Calculated properties

ceria (ceric oxide), +1.5% biaxial strain in the (111) plane, other dimensions held | PBEsol+SOC | theoretical minimum direct band gap: 1.916 eV; vs measured: unstrained CeO2 (cubic fluorite, Fm-3m): smallest direct gap 3.27 eV (powder, UV-vis absorption)
ordered AlSb0.25As0.75 [P-43m], +1.5% biaxial strain in the (001) plane | HSE06@PBE | theoretical energy gap: 1.24 eV
Al8 As4 N1 Sb3 [P3m1] | PET-OMat-S (machine-learned potential) | lowest optical-branch frequency at the BZ center (negative for an imaginary mode): -145.8 cm^-1
Be12Pt [I4/mmm], +1.5% uniaxial strain along [001] | DFT-PBE | length of lattice vector a: 7.234 Å | lattice constant c: 4.247 Å | density: 4.532 g/cm³ | average nearest-neighbor distance: 2.164 Å | d_min(Be–first shell): 2.105 Å | longest Be bond length in the first coordination shell: 2.631 Å; vs measured: unstrained Be12Pt (I4/mmm): density 4.521 g/cm³ (X-ray density); unstrained Be12Pt (ThMn12 type, I4/mmm): a = 7.237, c = 4.252 Å
ordered AlP0.8As0.2 [I-4] | DFT-PBEsol | cell volume per atom: 20.9 Å^3/atom
BaTiV2O8 [I-4m2], at 1.5 GPa | DFT (LDA) | cell volume per atom: 12.9 Å^3/atom
HgSnN2 (mercury tin nitride) [R3m] | revPBE | heat of formation: 0.62 eV per atom
Lu2ScAlO6 (lutetium scandium aluminum oxide) [R-3], R-3 order with 73% unlike pairs | DFT-PBEsol | cell volume per atom: 11.2 Å^3/atom
ordered InP0.8Sb0.2 [I-4m2], +1% uniaxial strain along [100] | PET-MAD-S 1.6+D3(BJ) (machine-learned potential) | cell volume per atom: 27.1 Å^3/atom
Ru-Ir-Cu-Ag compound RuIrCuAg [P4mm] | DFT-PBEsol | density: 13.86 g/cm³ | average nearest-neighbor distance: 2.623 Å | length of lattice vector a: 2.725 Å | lattice constant c: 7.498 Å | mean distance d_avg of the 8 nearest atoms from the Ag site: 2.703 Å
2H-WTe2 [P63/mmc] | GLLB-SC | theoretical energy gap: 1.15 eV; vs measured: WTe2 (1T' monolayer, Pmn21): band gap 0.06 eV (monolayer, film, doped, ARPES)
MgS [F-43m] | rVV10 (remark: doubtful: it includes the strain energy of another functional's geometry) | heat of formation: -1.60 eV per atom; vs measured: MgS (Fm-3m): formation enthalpy -346 kJ/mol (298.15 K)
ordered TiSi0.75Ge0.25 [Pmmm], -2% biaxial strain in the (010) plane | DFT-PBEsol (remark: doubtful) | energy difference ΔE with respect to the unstrained lattice: 9.410 meV atom⁻¹
CdZnSn2O6 (cadmium zinc tin oxide) [R3] | DFT-PBEsol (remark: doubtful) | static relative permittivity: 13.7
gold dioxide [Fd-3m] | MACE-MPA-0 (machine-learned potential) | compression modulus: 99 GPa
BST 50/50 [Fm-3m], +1% uniaxial strain along [110] | DFT (LDA) (remark: doubtful) | hole effective mass (harmonic mean over directions): 1.151 m_0